Cd4SSe2Te (P4/mmm), under an applied pressure of 3 GPa | OFR2 | density of states within about 0.2 eV of the Fermi energy 0.128 states/eV per atom
In4NiPd (P4/mmm), lattice parameters set to PdAuIn4 values | HSE12s+SOC | calculated energy gap 0.00 eV
TiIn2FCl4 (P4/mmm) | hybrid DFT (HSE06) | calculated energy gap 1.87 eV
Hf2CN (I41/amd) | DFT (LDA) (remark: doubtful: it includes the strain energy of another functional's geometry) | relative energy E_rel (reference: Pmm2 ordering) -8.221 meV atom⁻¹
TiMoZrHfO8 (P222), uniaxially strained by +0.8% along [010] | mTASK | largest atomic spin magnetic moment 1.774 μB
Mn3CrZr4 (P4/mmm) | DFT-PBEsol (remark: doubtful) | density of states within about 0.2 eV of the Fermi energy 1.281 states/eV per atom | degree of spin polarisation around E_F -14.82 % | largest atomic spin magnetic moment 1.860 μB
PtSn3S8 (P-3m1) | DFT (LDA) (remark: doubtful: it includes the strain energy of another functional's geometry) | formation energy -0.52 eV/atom
ZnCu2GeSTe3 (Amm2), under an applied pressure of 6 GPa | LDA (VWN) | density of states within about 0.4 eV of the Fermi energy 0.296 states/eV per atom
CH2As4 (P1) | DFT (LDA) (remark: doubtful) | electron band mass 0.36 m₀
HgCd2Mg3Te6 (Cm), uniaxially strained by +3% along [100] | DFT (r2SCAN) | atomic volume 34.9 A^3/atom
Hf2Ta5 (I4/mmm) | DFT (r2SCAN) | density of states within about 0.2 eV of the Fermi energy 1.410 states/eV per atom
beta-acetonitrile (C2H3N), under an applied pressure of 2 GPa | HSE12 | calculated E_g^dir 8.543 eV | hole effective mass (harmonic mean over directions) 1.496 m₀
Nb2TiTa2C5 (R3m), at 4 GPa | rSCAN | density of states within about 0.2 eV of the Fermi energy 0.293 states/eV per atom
Cu3PO4 (P-43m) | vdW-DF2 | atomic volume 12.6 A^3/atom
Rh3Cr (Pm-3m), +2% (001) biaxial strain, out-of-plane dimension fixed | DFT (LDA) | atomic orbital magnetic moment (most magnetic element) -0.008 μB | strain-induced change in total energy 20.73 meV atom⁻¹ | mean biaxial stress (tension positive) 12.17 GPa
Pb4MgS5 (R-3m) | DFT (r2SCAN) | formation energy -0.83 eV/atom
B2 PbTe, under an applied pressure of 3 GPa | hybrid DFT (HSE06) | atomic volume 29.5 A^3/atom; vs experiment: PbTe (Fm-3m) at ambient pressure: volume 33.36 Å³/atom (120 K, diffraction)
VNb3As4Te4 (C2), under an applied pressure of 8 GPa | DFT-PBEsol | density of states within about 0.4 eV of the Fermi energy 0.724 states/eV per atom | largest atomic spin magnetic moment 0.000 μB
Sn4CoPd2 (C2/m) | DFT (r2SCAN) | atomic volume 20.0 A^3/atom
metacinnabar (HgS) | hybrid DFT (HSE06) | calculated E_g^dir 0.413 eV; vs experiment: HgS (F-43m): optical gap 0.54 eV (film, absorption edge from transmission and reflection)
NbTaLa2O8 (C2), -2.25% (100) biaxial strain, out-of-plane dimension fixed | SevenNet-l3i5 (machine-learned potential) | strain-induced change in total energy 12.07 meV atom⁻¹ | mean biaxial stress (tension positive) -6.505 GPa
LiO2Cl (Cmcm) | DFT (LDA) (remark: doubtful: it relaxed to a cell whose proportions differ from the given one's by over 8%) | atomic volume 12.0 A^3/atom; vs experiment: LiO2Cl (P42/ncm): volume 14.35 Å³/atom (293 K, diffraction)
Co2NbSi (Fm-3m) | hybrid DFT (HSE06) | net magnetic moment μ 0.75 μB per atom
Al2Zr5C3 (R-3m) | DFT (r2SCAN) | density of states within about 0.2 eV of the Fermi energy 0.276 states/eV per atom